First-principles data

Sr3V2O8 (space group R-3m), Ti substituting for V, 1 in 4 | vdW-DF | calculated gap between filled and empty levels 0.000 eV
(11-20)-oriented ordered In0.5Al0.5P0.5Sb0.5 surface (space group P3m1), 8.5-Å-thick slab | PBEsol | electron affinity 3.85 eV
SnGe3C2 (space group P3m1), neutral Ge vacancy (site 1 of 3), 24-atom cell, from the pure elements | PET-OMAD-S (machine-learned potential) | formation energy 0.71 eV
YVO4 (space group I4_1/amd), scandium atom occupying a vanadium lattice site, 1 out of 6 | r²SCAN+rVV10 | net spin moment of the cell 2 μB | largest spin moment on one atom 0.386 μB
(100)-oriented CaRuSn surface (space group P4/nmm), 13.5-Å-thick slab | HISS | density of states within about 0.2 eV of the Fermi level 0.291 states/eV per atom
La4Ti3O12 (space group R-3), In substituting for Ti (site 2 of 2), 1 in 6 | vdW-DF-cx (remark: doubtful: it includes the strain energy of another functional's geometry) | substitution energy 7.73 eV
PtBi2 (space group Pnnm) | SevenNet-l3i5 (machine-learned potential) (remark: without LO-TO splitting) | highest zone-center phonon 133 cm-1
ordered W0.75Mo0.25SSe0.5Te0.5 (space group P3m1), phosphorus atom occupying a sulfur lattice site (site 4 of 4), 1 out of 16 | r²SCAN+D3(BJ) | substitution energy 1.46 eV
ordered W0.5Mo0.5TeS0.5Se0.5, two-dimensional (2D) nanosheet | CHGNet 0.3.0 (machine-learned potential) | energy of mixing from WMoS3Se and WMoTe3Se as such sheets 8.864 meV/atom
ordered Hf0.4Zr0.4Ti0.2N (space group I4mm) | PET-OMat-S (machine-learned potential) | volume 11.5 Å³/atom
Cu2HgSiSe2Te2 (space group Fmm2) | r2SCAN | formation energy -0.24 eV/atom
Hf6MnSn2 (space group P-62m), gallium atom occupying a tin lattice site, 1 out of 6 | r2SCAN | density of states within about 0.4 eV of the Fermi level 0.801 states/eV per atom
La4Pt2AuPb (space group Pmm2) | r2SCAN | mean distance from Pt to its 9 nearest neighbours 3.197 Å
Nb2Fe (space group I4/mcm) | MEAM (force field) | shear modulus (Hill average) 45.50 GPa | Young's modulus (Hill average) 125.4 GPa | elastic constant C11 236.4 GPa | elastic constant C12 135.7 GPa | elastic constant C13 145.8 GPa | elastic constant C33 211.1 GPa
CaSnSe2 (space group P4/mmm) | r2SCAN | volume 26.8 Å³/atom
Y4PtCu3 (space group Pmm2) | r2SCAN | bulk modulus 79 GPa
Ta2NbRu2Cu, (110) film, about 8 Å thick | PBEsol | density of states within about 0.2 eV of the Fermi level 0.671 states/eV per atom
Fe4Co3 (space group R-3m), (0001) surface, 5.7 Å film | HSEsol | density of states within about 0.2 eV of the Fermi level 0.290 states/eV per atom | largest spin moment on one atom 3.392 μB
(110)-oriented α-PbO2-type SnO2 surface, 7.3-Å-thick slab | r2SCAN | electron affinity 5.59 eV [measured: SnO2 (P42/mnm): electron affinity = 4.8 eV]
(100)-oriented ordered In0.75Ga0.25As0.5Sb0.5 surface (space group C2/m), 6.7-Å-thick slab | PET-MAD-S 1.6 (machine-learned potential) | surface energy 0.70 J/m2
fergusonite LuTaO4 (space group C2/c), chromium atom occupying a lutetium lattice site, 1 out of 4 | r²SCAN+rVV10 | substitution energy 5.63 eV
ferroelectric RbH2PO4 (space group Fdd2) | r2SCAN | lattice constant a 10.73 Å | lattice constant b 10.89 Å | lattice constant c 7.279 Å [measured: a = 10.672, b = 10.8, c = 7.242 Å (diffraction, on the paper's own axes)]
(100)-oriented La6AgGa surface (space group I4/mmm), 10.6-Å-thick slab | r2SCAN | work function 2.84 eV
MnFe3N4 (space group I-42m), chromium atom occupying a manganese lattice site, 1 out of 4 | r²SCAN+rVV10 (remark: doubtful: the cells may be in different spin or electronic states, so their differences needn't come from the stated change) | density of states within about 0.4 eV of the Fermi level 0.538 states/eV per atom | net spin moment of the cell 8.966 μB | largest spin moment on one atom 2.692 μB